[PBEsol] Hg2Pb2Se3Te (P3m1): volume = 30.4 Å³/atom
[r2SCAN] MoMgS4 (P2/c): volume = 20.4 Å³/atom
[PET-OMat-S (machine-learned potential)] MnRh2Se6 (C2/m): volume = 18.9 Å³/atom
[r2SCAN] B2 RuHf, under uniaxial strain of -1.5% in the [111] direction: volume = 16.7 Å³/atom [measured: unstrained RuHf (Pm-3m): volume 16.90 Å³/atom (diffraction)]
[r2SCAN] Ni6Ru2Si3Ge (Pm), +0.5% isotropic strain within the (100) plane: volume = 11.7 Å³/atom
[HSE06] NbMnNiAl (F-43m) (remark: doubtful: a missing or small moment may come from starting with too little spin, or none): volume = 13.1 Å³/atom
[PET-MAD-S 1.6+D3(BJ) (machine-learned potential)] LuHI2 (P63/mmc): volume = 24.8 Å³/atom
[r2SCAN] CoMoV3Ti3 (R-3): volume = 14.3 Å³/atom
[PET-OMat-S (machine-learned potential)] Hf2CrSi2 (C2/m): volume = 16.3 Å³/atom
[rVV10] SnBr4 (C2/c), at 8 GPa: volume = 26.3 Å³/atom [measured: SnBr4 (P21/c) at ambient pressure: volume 38.96 Å³/atom (diffraction)]
[r2SCAN+D3(BJ)] C4H2N2O4 (P2_1/c), pressure: 1.5 GPa: volume = 9.1 Å³/atom [measured: C4H2N2O4 (P21/c) at ambient pressure: volume 10.12 Å³/atom (293 K, diffraction)]
[LDA] ZnPd4Co (P4/mmm), pressure: 6 GPa: volume = 12.9 Å³/atom
[r2SCAN] Al3CuNi4 (P4/mmm): volume = 11.5 Å³/atom
[LDA] InCuPtHf (F-43m): volume = 16.2 Å³/atom
[PET-OMat-S (machine-learned potential)] HfPSe (Immm): volume = 19.1 Å³/atom
[LAK] ScAl4N5 (Immm), -1.2% biaxial strain in the (001) plane: volume = 8.8 Å³/atom